crystal	symmetry	case	method	remark	result	expt.
rhombohedral LaAlO3	-	-	r2SCAN+rVV10	-	volume 10.8 Å³ per atom	volume 10.85 Å³/atom (diffraction)
KNbSe2	Cm, monoclinic	(010) face	r2SCAN+rVV10	-	specific surface energy 0.48 J m⁻²	-
CrTaO4	I41md, tetragonal	-	PBE0	-	calculated direct gap Eg^dir 4.84 eV; calculated density 7.59 g cm⁻³; energy relative to competing phases -19 meV per atom	CrTaO4 (alloy, P42/mnm): band gap 2.82 eV (UV-vis diffuse reflectance)
Pr2CuTaO6	P21/c, monoclinic	-	HSE06	4f levels left out	calculated band-gap energy 2.98 eV	-
Y3O3(OH)Se	R-3m, rhombohedral	start: r²SCAN, carriers: holes	G0W0 from r2SCAN	or more	hole mass mh at the G_0W_0 level (max. over directions) 50 m0	-
BaAuInS3	Cmcm, orthorhombic	-	r2SCAN+rVV10	-	magnetic moment per atom 0.00 μB per atom	-
W4(N2H)(N3)23	P1	-	DD-r2SCANH with spin-orbit coupling	-	calculated band-gap energy 2.84 eV	-
Pd15CuBeBi7	P1, triclinic	-	r2SCAN	-	volume 18.0 Å³ per atom	-